[DFT-PBEsol] NiCuAl2 in P3m1: C13 = 84.73 GPa, C33 = 251.0 GPa, C44 = 49.61 GPa, directionally averaged bare plasma frequency = 6.124 eV, in-plane Drude plasma frequency = 5.775 eV, bare c-axis plasma frequency ωp,c = 6.769 eV
[r²SCAN+SOC] MnFeInGa in Pmmm, under biaxial strain of -3% in the (010) plane: electronic density of states near the Fermi level (within about 0.2 eV) = 0.357 states/eV per atom, largest atomic spin magnetic moment = 3.536 μ_B, highest atom-resolved orbital moment mL in absolute value = 0.045 μ_B
[DFT-r2SCAN] HfNb2Mn in Immm: lowest zone-centre optic mode frequency (negative when imaginary) = 117.1 cm^-1
[DFT-HSE06] Mg2YZn3 in P4/mmm: ΔEf = -0.18 eV atom⁻¹
[DFT-r2SCAN] ordered Sn0.5Ge0.5S0.25Te0.75 in R3m: calculated smallest direct gap = 0.664 eV
[PBE0-1/3] In2SiGeO6 in P31m: calculated band gap = 4.68 eV
[DFT-r2SCAN] Hg3In3As2PSe3 in Cm, +4.5% biaxial strain in the (010) plane, other dimensions held: lowest zone-centre optic mode frequency (negative when imaginary) = 24.95 cm^-1
[DFT-r2SCAN] CaLa2SbN in P4/mmm: ΔEf = -1.21 eV atom⁻¹
[DFT-PBEsol] In4NAs2Bi in P3m1: V/N = 26.7 Å³/atom
[r²SCAN+D3(BJ)] ordered Hf0.5Ti0.5Se3 in Pm, at the lattice parameters of HfTiS6: average nearest-neighbor distance = 2.518 angstrom, average distance from the Se site to its first coordination shell = 2.592 angstrom
[DFT (LDA)] HfHgTe2 in P3m1 (remark: doubtful: it includes the strain energy of another functional's geometry): ΔEf = -0.46 eV atom⁻¹
[DFT-PBEsol] Cu3Ni2 in C2/m, at the lattice parameters of Mo3Ni2 (remark: without LO-TO splitting): ω_max(Γ) = 195 cm^-1
[DFT-HSE06] Ba2SrAl2As4 in C2/m: calculated band gap = 0.82 eV
[BEEF-vdW] HfTaNbC3 in Imm2, uniaxially strained by -0.5% along [100]: electronic density of states near the Fermi level (within about 0.2 eV) = 0.300 states/eV per atom
[DFT-PBEsol] YCuOTe in P4/nmm: directionally averaged long-wavelength refractive index = 3.097
[LMBJ] K2MgH3F in Immm: harmonic mean of the directional hole effective masses = 3.284 m0
[PET-OMat-S+D3(BJ) (machine-learned potential)] AgCuAl2S4 in I-42m: ΔEf = -0.82 eV atom⁻¹
[SCAN] SrZnSi in P63/mmc: electronic density of states near the Fermi level (within about 0.2 eV) = 0.211 states/eV per atom
[MACE-MPA-0 (machine-learned potential)] Nb3Mo4Cu in I4/mmm: lowest zone-centre optic mode frequency (negative when imaginary) = 109.4 cm^-1
[HSE06+D3(BJ)] BiInSb2S6 in R3m: calculated band gap = 0.97 eV
[GW (G0W0 from PBEsol)] TiRuTe in F-43m: calculated band gap = 1.13 eV
[r²SCAN+SOC] TiAuAl in Cmcm: electronic density of states near the Fermi level (within about 0.4 eV) = 0.764 states/eV per atom
[DFT-PBEsol] YCuIn5 in P4/mmm: ΔEf = -0.26 eV atom⁻¹
[DFT-r2SCAN] BaBiBS4 in C2/m: lattice constant a = 15.17 angstrom, b = 6.268 angstrom, c-axis length = 7.677 angstrom, ρ = 4.503 g/cc, average nearest-neighbor distance = 2.208 angstrom, lattice parameter β (conventional cell) = 101.3 ° [experimental value: a = 14.989, b = 6.246, c = 7.559 Å (single crystal, 293 K, single-crystal diffraction, on the paper's own axes)]
[DFT-HSE06] CuSn2Sb in R3m (remark: doubtful): average Fermi velocity = 10.06 10⁵ m/s
[DFT (LDA)] CsSrIrH6 in F-43m: V/N = 14.2 Å³/atom
[DFT-PBEsol] ErPdBi in F-43m: largest atomic spin magnetic moment = 2.578 μ_B
[r²SCANh] vacancy-ordered double perovskite cesium zirconium bromide: calculated smallest direct gap = 3.891 eV [experimental value: Cs2ZrBr6 (Fm-3m): optical gap = 3.76 eV (nanostructure, UV-visible absorption onset)]
[LAK] Au3Ag3Al2 in P-62m: calculated band gap = 0.00 eV
[DFT-PBEsol] KBiW2O8 (potassium bismuth tungstate) in I-4, at the lattice parameters of AgBiW2O8: lowest zone-centre optic mode frequency (negative when imaginary) = 47.07 cm^-1, average high-frequency dielectric constant = 4.957, directionally averaged long-wavelength refractive index = 2.227, Δn (ne − no) = -0.061
[GFN1-xTB (tight binding)] 3C-SiC in F-43m, +4.5% biaxial strain in the (111) plane, other dimensions held: calculated band gap = 1.84 eV [experimental value: unstrained SiC (3C, F-43m): band gap = 2.3 eV (indirect)]
[DFT-HSE06] PdAuIn2 in P-3m1, under biaxial strain of -1.5% in the (0001) plane: V/N = 21.1 Å³/atom